First-principles data

Formula; Symmetry; System; Method; Remark; Result; experiment
Sc3TaO7; C2221; -; r²SCAN; -; formation energy -3.56 eV per atom; -
Nb3Pt intermetallic; #225; (111) facet; r²SCAN; -; surface energy 2.48 J/m²; -
Ta2Mn3Ir; R-3m; -; r²SCAN, by a search for non-collinear orders; -; net moment with spins free to turn 0.00 μB per formula unit; -
chalcopyrite silver indium ditelluride; -; -; r²SCAN+rVV10; -; "elongation of the equilibrium shape 1.18; flatness of the equilibrium shape 1; share of the equilibrium shape on its main form of face 41 %; mean surface energy of the equilibrium shape 0.41 J/m²; formation energy of a 5 nm particle -0.215 eV per atom; sphericity of the equilibrium shape 0.93"; -
calcium gadolinium oxide CaGdO2; #166; nitrogen in an interstitial position (N_i); r²SCAN; -; change of the cell's net moment with one N atom added 0.17 μB; -
titanium vanadium oxide Ti2VO4; #43; -; r²SCAN+U+rVV10; -; net magnetic moment 0.14 μB per atom; -
La3B6C2N; #12; -; r²SCAN; -; volume 12.8 Å³ per atom; -
praseodymium thulium oxide Pr3TmO6; #148; -; r²SCAN; -; volume 16.8 Å³ per atom; -
Sc7WB24O48; P1; -; r²SCAN; -; bulk modulus 44 GPa; -
Ni2MnGa; I4/mmm; -; r²SCAN; -; formation energy -0.39 eV per atom; Ni2MnGa (Fm-3m): formation enthalpy = -119.2 kJ/mol (298 K, direct reaction calorimetry)
Rh2PtSn4 intermetallic; #12; -; r²SCAN; -; volume 20.1 Å³ per atom; -
calcium tantalum molybdenum oxide Ca2TaMoO6; #14; (11-2) facet; r²SCAN+U+rVV10; -; surface energy 1.75 J/m²; -
hafnium platinum germanide HfPtGe; #62; -; r²SCAN; -; "density 14.71 g/cm³; energy above competing phases 108 meV/atom; cohesive energy 6.27 eV/atom; states at Fermi level 0.05 per eV per atom"; -
BaMg9Ag2 intermetallic; #141; (210) facet; r²SCAN; -; work function 3.38 eV; -
epsilon-Cu3Sn; #59; -; r²SCAN; -; volume 14.0 Å³ per atom; volume = 14.05 Å³/atom (diffraction)
barium lutetium silver oxide Ba2LuAgO4; #123; -; r²SCAN; -; net magnetic moment 0.00 μB per atom; -
Sr2PdSn6 intermetallic; #64; (113) facet; GGA-PBEsol; -; surface energy 0.75 J/m²; -
titanium iron arsenide Ti3FeAs2; #115; -; r²SCAN; -; formation energy -0.81 eV per atom; -
TlCaCl3; Pnma; -; r²SCAN+rVV10; -; formation energy -2.18 eV per atom; -
clinosafflorite (cobalt diarsenide); -; (100) facet; r²SCAN+rVV10; about 0.4 eV more on a face of like energy; "semilocal electron affinity 4.71 eV; semilocal ionisation energy 4.94 eV"; -
Sc2SiTe; #166; -; r²SCAN; -; energy of the cheapest swap of two unlike atoms 0.72 eV; -
Ag8Cd4FeSn3Se12S4; #8; -; r²SCAN+rVV10; -; formation energy -0.37 eV per atom; -
orthorhombic LuFeO3; #62; -; r²SCAN+U; -; bulk modulus 199 GPa; -
Ba2InO3I; #129; -; HSE; -; "calculated least direct gap 2.92 eV; calculated band gap with spin-orbit coupling 2.57 eV"; -